DFT results

With PBEsol, we obtain for Te substituting for As in In2Al2P3As in Fmm2 (1 in 4) a calculated widest gap near the Fermi level of 1.117 eV and a calculated gap between filled and empty levels of 0.000 eV.

Calculations on a neutral He interstitial in Sr3CaO4 in Pm-3m (32-atom cell) with HSE06 yield a calculated widest gap near the Fermi level of 4.901 eV and a calculated gap between filled and empty levels of 4.901 eV.

Calculations on P$_{N}$ (site 2 of 2) in ScY$_5$N$_6$ in #12 (on 1 of 24 sublattice sites) with HSE06 yield a calculated widest gap near the Fermi level of 0.864 eV and a calculated gap between filled and empty levels of 0.864 eV.

With HSE06, we obtain for Se substituting for Sn in Sn6SiO8 in I-4m2 (1 in 12) a calculated widest gap near the Fermi level of 1.803 eV and a calculated gap between filled and empty levels of 1.803 eV.

Calculations on Ga$_2$Mg$_3$Si$_3$N$_8$ in #81 with LDA yield a calculated widest gap near the Fermi level of 2.884 eV and a calculated gap between filled and empty levels of 2.884 eV.

Calculations on In2AlP2As in P3m1 with HSE06 yield a calculated widest gap near the Fermi level of 1.369 eV and a calculated gap between filled and empty levels of 1.369 eV.

With DD-RSH-CAM, we obtain for neutral Sb$_{Bi}$ in BiNa$_2$SbTe$_4$ in #10 (32-atom supercell) a calculated widest gap near the Fermi level of 1.234 eV and a calculated gap between filled and empty levels of 1.234 eV.

Calculations on In$_{Ga}$ (site 2 of 6) in Ga$_6$As$_5$Sb in #156 (on 1 of 18 sublattice sites) with HSE06 yield a calculated widest gap near the Fermi level of 0.420 eV and a calculated gap between filled and empty levels of 0.420 eV.

Calculations on Cl substituting for B (site 2 of 4) in B3Si in Imma (1 in 48) with PBEsol+D3 yield a calculated widest gap near the Fermi level of 0.459 eV and a calculated gap between filled and empty levels of 0.273 eV. In experiments on undoped B3Si (Imma), the band gap is 2.0 eV (diffuse reflectance).

With HSE06, we obtain for Hf$_2$Ca$_2$Ge$_2$O$_9$Cl in #1 (two dopants in close proximity) a calculated widest gap near the Fermi level of 3.939 eV and a calculated gap between filled and empty levels of 3.939 eV.

Calculations on TlLi$_2$SbBr$_6$ in #148 with r²SCAN yield a calculated widest gap near the Fermi level of 2.695 eV and a calculated gap between filled and empty levels of 2.695 eV.

With GW (G0W0@PBEsol), we obtain for Sc$_{Y}$ (site 1 of 2) in Y$_2$Te$_3$ (diyttrium tritelluride) in #70 (on 1 of 16 sublattice sites) a calculated widest gap near the Fermi level of 1.170 eV and a calculated gap between filled and empty levels of 1.170 eV.